First-principles data

Within HSE06, on the structure from r2SCAN, of the electrons alone, at long wavelengths, baddeleyite-type HfO2 is found to have a HSE06 birefringence of 0.075 and a refractive index n (HSE06) of 2.067. Experimentally, HfO2 (monoclinic, P21/c) has a refractive index of 1.88 (film, at 630 nm, sputtered 120 min, 410 nm thick, spectrophotometry).

BaY2F8 (space group C2/m) was studied in HSE06, on the structure from r2SCAN, of the electrons alone, at long wavelengths, where its HSE06 birefringence equals 0.025 and its refractive index n (HSE06) equals 1.540. As measured, it has a refractive index of 1.51 (monoclinic, at 1000 nm, average over directions).

Within HSE06, on the structure from r2SCAN, of the electrons alone, at long wavelengths, BaCaGa4O8 (space group No. 44) is found to have a HSE06 birefringence of 0.041 and a refractive index n (HSE06) of 1.782.

triclinic CaGe2O5 was studied in HSE06, on the structure from r2SCAN+rVV10, of the electrons alone, at long wavelengths, where its HSE06 birefringence equals 0.056 and its refractive index n (HSE06) equals 1.845.

Within HSE06, on the structure from r2SCAN, of the electrons alone, at long wavelengths, O4SiTh (space group No. 141) is found to have a HSE06 birefringence of 0.059 and a refractive index n (HSE06) of 1.833. In the lab, O4SiTh (I41/amd) shows a refractive index of 1.8 (thorite, at 589 nm).

AlKTe2 (space group No. 140) was studied in HSE06, on the structure from r2SCAN+rVV10, of the electrons alone, at long wavelengths, where its HSE06 birefringence equals 0.281 and its refractive index n (HSE06) equals 2.388.

BaPd2S3 (space group No. 11) was studied in HSE06, on the structure from r2SCAN+rVV10, of the electrons alone, at long wavelengths, where its HSE06 birefringence equals 0.638 and its refractive index n (HSE06) equals 2.752.

FeSi-type OsSi was studied in HSE06, on the structure from r2SCAN, of the electrons alone, at long wavelengths, where its HSE06 birefringence equals 0.000 and its refractive index n (HSE06) equals 4.132.

Within HSE06, on the structure from r2SCAN, of the electrons alone, at long wavelengths, AlGeSe (space group No. 166) is found to have a HSE06 birefringence of 0.507 and a refractive index n (HSE06) of 2.665.

Within HSE06, on the structure from r2SCAN, of the electrons alone, at long wavelengths, Ti(SeO3)2 (space group P21/c) is found to have a HSE06 birefringence of 0.209 and a refractive index n (HSE06) of 2.003.

Within HSE06, on the structure from r2SCAN, of the electrons alone, at long wavelengths, orthorhombic LaO3Sc is found to have a HSE06 birefringence of 0.037 and a refractive index n (HSE06) of 2.074. Measurements on LaO3Sc (Pnma) find a refractive index of 2.15 (film, ellipsometry at 400 nm).

Within HSE06, on the structure from r2SCAN, of the electrons alone, at long wavelengths, CdO9Sn3Ta2 (space group No. 8) is found to have a HSE06 birefringence of 0.075 and a refractive index n (HSE06) of 2.278.

Within HSE06, on the structure from r2SCAN, of the electrons alone, at long wavelengths, Ca2Hf7O16 (space group No. 148) is found to have a HSE06 birefringence of 0.017 and a refractive index n (HSE06) of 1.996.

Within HSE06, on the structure from r2SCAN, of the electrons alone, at long wavelengths, Cd3BeS4 (space group I-42m) is found to have a HSE06 birefringence of 0.018 and a refractive index n (HSE06) of 2.277.

Br3CsZn (space group No. 62) was studied in HSE06, on the structure from r2SCAN+rVV10, of the electrons alone, at long wavelengths, where its HSE06 birefringence equals 0.063 and its refractive index n (HSE06) equals 1.752.

Within HSE06, on the structure from r2SCAN, of the electrons alone, at long wavelengths, Na2O3Zn2 (space group No. 14) is found to have a HSE06 birefringence of 0.059 and a refractive index n (HSE06) of 1.795.

HfSnO4 (space group P2/c) was studied in HSE06, on the structure from r2SCAN, of the electrons alone, at long wavelengths, where its HSE06 birefringence equals 0.052 and its refractive index n (HSE06) equals 2.004.

Within HSE06, on the structure from r2SCAN+rVV10, of the electrons alone, at long wavelengths, BaO3Te (space group No. 11) is found to have a HSE06 birefringence of 0.154 and a refractive index n (HSE06) of 1.888.

BaGdKO6W (space group No. 216) was studied in HSE06, on the structure from r2SCAN, of the electrons alone, at long wavelengths, where its HSE06 birefringence equals 0.000 and its refractive index n (HSE06) equals 2.029.